Calculations on La2PdSiO6 in P21/c with r2SCAN yield a volume of 13.8 Å^3/atom.
With r²SCAN+U, we obtain for NdCuO3 in R-3c, no. 167 (remark: 4f levels left out) a calculated smallest direct band-gap energy E_g,dir of 1.13 eV.
Calculations on LiFeSi2O6 in I-42d, no. 122 with r²SCAN+U yield a shear modulus of elasticity of 30 GPa and a modulus of elasticity in tension of 74 GPa.
With r²SCAN+U, we obtain for Cr2O3 in P6322 a calculated smallest direct band-gap energy E_g,dir of 2.47 eV. Experimentally, Cr2O3 (corundum, R-3c) has a smallest direct gap of 3.2 eV (film, 300 K, UV-Vis-IR absorption).
With r2SCAN, we obtain for Ba2AlNbO6 in Fm-3m, no. 225 an E_f of -3.23 eV/atom.
With r2SCAN, we obtain for a (01-11) slab of CaCo2N2 in P-3m1, no. 164 a work function Φ of 2.90 eV.
With r²SCAN+U, we obtain for Ti2VO4 in P1, no. 1 a bulk elastic modulus of 172 GPa.
With r²SCAN+DMFT at 600 K with U = 9 eV and a fixed double counting, paramagnetic, we obtain for FeGa in Pm-3m, no. 221 (u: 9.0, double counting: fixed, bands: r2scan, kelvin: 600) a DMFT bandgap E_g in the PM phase of 0.0 eV, a maximum single-axis long-lived local moment of the paramagnetic phase from DMFT of 0.70 μB and a largest DMFT instantaneous on-site magnetic moment (z component) of 1.84 μB.